Simulation summary

Calculations on tetragonal InGaN₂ (space group P4̄m2) with PBEsol yield a shear modulus (Hill average) of 73.32 GPa, a Young's modulus (Hill average) of 190.8 GPa, an elastic constant C11 of 282.0 GPa, an elastic constant C12 of 62.13 GPa and an elastic constant C13 of 132.2 GPa.

With PBEsol+D3, we obtain for cubic KCdCl₃ (space group Pm3̄m) a shear modulus (Hill average) of 17.07 GPa, a Young's modulus (Hill average) of 45.10 GPa, an elastic constant C11 of 81.58 GPa, an elastic constant C12 of 22.09 GPa and an elastic constant C44 of 11.57 GPa.

Calculations on tetragonal Sr₂HfNbO₆ (space group P4/mmm) (at the lattice parameters of Ba₂HfNbO₆) with SevenNet-0 (machine-learned potential) yield a shear modulus (Hill average) of 65.69 GPa, a Young's modulus (Hill average) of 169.4 GPa, an elastic constant C11 of 254.4 GPa, an elastic constant C12 of 71.30 GPa, an elastic constant C13 of 75.36 GPa and an elastic constant C33 of 253.1 GPa.

With PBEsol, we obtain for trigonal Y₂GaN₃ (space group P3̄m1) (pressure: 10 GPa) a shear modulus (Hill average) of 93.72 GPa, a Young's modulus (Hill average) of 246.4 GPa, an elastic constant C11 of 363.7 GPa, an elastic constant C12 of 169.9 GPa and an elastic constant C13 of 137.8 GPa.

With r2SCAN, we obtain for zinc-blende GaAs (space group F-43m) a shear modulus (Hill average) of 46.12 GPa, a Young's modulus (Hill average) of 114.2 GPa, an elastic constant C11 of 116.0 GPa, an elastic constant C12 of 50.88 GPa and an elastic constant C44 of 58.22 GPa. Measurements on it find a shear modulus of 46.6 GPa, a Young's modulus of 120 GPa (zincblende), a C11 of 118 GPa (293 K), a C12 of 53.8 GPa (zinc blende, 300 K) and a C44 of 60 GPa.

With PET-OMAD-S (machine-learned potential), we obtain for tetragonal In₅Sb₄Bi (space group I4̄m2) a shear modulus (Hill average) of 20.82 GPa, a Young's modulus (Hill average) of 53.80 GPa, an elastic constant C11 of 75.40 GPa, an elastic constant C12 of 20.94 GPa, an elastic constant C13 of 34.04 GPa and an elastic constant C33 of 59.01 GPa.

With PBE, we obtain for zincblende GaSb (space group F4̄3m) a shear modulus (Hill average) of 28.45 GPa, a Young's modulus (Hill average) of 70.44 GPa, an elastic constant C11 of 71.89 GPa, an elastic constant C12 of 31.29 GPa, an elastic constant C44 of 35.66 GPa and a Poisson's ratio (Hill average) of 0.238. When it is measured, the shear modulus is 34.2 GPa (isotropic average of measured elastic constants), the Young's modulus is 76 GPa (cubic, 298 K), the C11 is 88.5 GPa (single crystal, 298 K, adiabatic), the C12 is 40.26 GPa (zincblende, 298 K), the C44 is 43.22 GPa (single crystal, 300 K) and the Poisson's ratio is 0.3 (sphalerite).

With SevenNet-0 (machine-learned potential), we obtain for KNaBi2O6 (space group R3) a shear modulus (Hill average) of 21.88 GPa, a Young's modulus (Hill average) of 57.15 GPa, an elastic constant C11 of 117.7 GPa, an elastic constant C12 of 58.52 GPa, an elastic constant C13 of 21.72 GPa and an elastic constant C33 of 53.93 GPa.